First-principles data

With PBE+D3(BJ), we obtain for a 2D sheet of WSSe (parallel-stacked bilayer, Se on top of W) a calculated band gap of 0.97 eV.
With GFN1-xTB (tight binding), we obtain for WS2 (space group #194) a volume of 17.1 Å³/atom. Experiment gives it a volume of 17.68 Å³/atom (diffraction).
Calculations on rutile SnO2 with PET-OMat-S (machine-learned potential) yield a volume of 12.6 Å³/atom. In the lab, SnO2 (P42/mnm) shows a volume of 11.91 Å³/atom (diffraction).
With r2SCAN, we obtain for Co2Mn2SbAs (space group #115) ((1,1) superlattice) (remark: doubtful) a magnetic moment of 1.01 μB/atom.
With PBE, we obtain for hcp Cd (remark: doubtful) a resistivity times mean free path, ρλ (in the basal plane) of 11.31 10⁻¹⁶ Ω m².
Calculations on LuScPBi (space group P21/m) (2 + 2 superlattice) with PET-OMat-S (machine-learned potential) yield a shear modulus (Hill average) of 22.63 GPa, a Young's modulus (Hill average) of 61.33 GPa, a Poisson's ratio (Hill average) of 0.355, a longitudinal speed of sound in a polycrystal of 3.549 km/s, a transverse speed of sound in a polycrystal of 1.683 km/s and an elastic Debye temperature of 195.7 K.
With PBE+D3, we obtain for Mg2CdAs2 (space group P-4m2) a density of states within about 0.4 eV of the Fermi level of 0.166 states/eV per atom.
With mBJ, we obtain for Cd3ZnTeSSe2 (space group Pm) (1 + 1 superlattice) (remark: doubtful: the cells may differ in a second way, such as a distortion that only some of them made, so their differences needn't come from the stated change) an electron effective mass of 0.19 m_e.
With PBE+D3(BJ), we obtain for a 2D sheet of BiSbS3 (remark: doubtful) an ionization potential of 6.12 eV.
With PBE+rVV10L, we obtain for a sheet of ZrS2 (two layers, turned 180°, S over a deeper S) an ionization potential of 6.35 eV.
With PBE+D3(BJ), we obtain for a 2D sheet of TiZrBr2 (two stacked monolayers, same orientation, bromine over hollow sites) a calculated band gap of 0.00 eV.
With MACE-MPA-0 (machine-learned potential), we obtain for TiNbRu2 (space group P4/mmm) a formation energy of -0.49 eV/atom.
Calculations on cubic TiBaO3 (space group #221) with HSE06 yield a calculated band gap of 3.18 eV. When TiBaO3 (Pm-3m) is measured, the band gap is 3.41 eV (thermal gap from high-temperature equilibrium conductivity (above 600 C), conductivity minimum vs PO2).
Calculations on ZnPdTi2 (space group #123) with PBEsol yield a volume of 15.1 Å³/atom.
Calculations on Cd2K2PSb (space group #156) with PBE yield a volume of 36.1 Å³/atom.
Calculations on In2CuAgS4 (space group #82) with AM05 yield a volume of 22.8 Å³/atom.
Calculations on a sheet of PbCl2 (two layers, parallel, Cl over Cl) with rev-vdW-DF2 yield an ionization potential of 7.54 eV.
Calculations on PdCs2C2 (space group #164) with r2SCAN yield a formation energy of -0.11 eV/atom.
With PBEsol+D3(BJ), we obtain for Li2CuHgSb2 (space group P3m1) (1 + 1 superlattice) a density of states within about 0.4 eV of the Fermi level of 0.280 states/eV per atom.
Calculations on a sheet of Sb2Se2Te with PBE+D3(BJ) yield a calculated band gap of 0.75 eV.
With LDA, we obtain for Au2PtPd (space group #187) ((3,3) superlattice) a formation energy of 0.01 eV/atom.
With PBEsol, we obtain for PtIr (space group #166) ((2,2) superlattice) a calculated band gap of 0.00 eV.
Calculations on PdPtSi2 (space group P21/m) (3 + 3 superlattice) with PBEsol yield a volume of 14.7 Å³/atom.
Calculations on YRbF4 (space group #166) with LDA yield a volume of 15.8 Å³/atom.
With WC, we obtain for a 2D sheet of BiSbSeTe2 (bilayer, parallel stacking, Te over Te) a calculated band gap of 0.52 eV.
Calculations on a sheet of CdSc2Se4 (two layers, parallel, Se over Sc) with PBE yield an ionization potential of 5.44 eV.
Calculations on a sheet of GeBrI (two layers, parallel, I over Ge) with LDA (remark: doubtful) yield an electron affinity of 4.88 eV.
Calculations on a 2D sheet of GaInSe2 (bilayer, 180° twist, Se on top of Se) with PBE+D3(BJ) (remark: doubtful) yield an electron affinity of 4.34 eV.
Calculations on PbGeZn2O4 (space group P4mm) (2 + 2 superlattice) with rev-vdW-DF2 yield a volume of 16.0 Å³/atom.
Calculations on MoNbS4 (space group #187) with optB88-vdW (remark: doubtful: it includes the strain energy of another functional's geometry) yield a formation energy of -1.18 eV/atom.
Calculations on ScGaAl2O6 (space group Cm) (1 + 1 superlattice) with MACE-MPA-0 (machine-learned potential) yield a formation energy of -2.98 eV/atom.
With PW91, we obtain for RhPt (space group P4/mmm) (1 + 1 superlattice) a calculated band gap of 0.00 eV.